formula & symmetry & system & functional & calculated band gap [eV] & experiment \\
\hline
AgNCO & No. 6 & Pm order with 100% unlike pairs & HSE06+D3(BJ) & 3.69 & - \\
Ge2Bi2S5 & No. 156 & P3m1 order with 21% unlike pairs & rev-vdW-DF2 & 0.00 & - \\
NpAlGa & No. 191 & +3.6% biaxial strain in the (0001) plane, other dimensions held & DFT (PBEsol) & 0.00 & - \\
Na2Se5 & No. 12 & +2.25% shear strain between [001] and [010] & HSE03 & 0.95 & - \\
Hf4Pd2AgAu5 & No. 107 & I4mm order with 40% unlike pairs & MGGAC & 0.00 & - \\
Hf3Ge2 & No. 127 & - & HSE06 hybrid DFT & 0.00 & band gap = 0 eV (metallic, no gap) \\
CoPtNiSi6 & No. 156 & - & HSE06 hybrid DFT & 0.00 & - \\
Cd3ZnS2Te2 & R3m & - & HSE06 hybrid DFT & 0.96 & - \\
PdPtNiGa & No. 129 & - & HSE06 hybrid DFT & 0.00 & - \\
Ag2NiSnS4 & No. 82 & - & mBEEF & 0.00 & - \\
Hg2Cd4S3Se3 & No. 156 & +1.6% biaxial strain in the (0001) plane & DFT-LDA & 0.00 & - \\
mercury(II) sulfide & No. 62 & - & rev-vdW-DF2 & 1.26 & HgS (α (trigonal)): band gap = 2.0 eV \\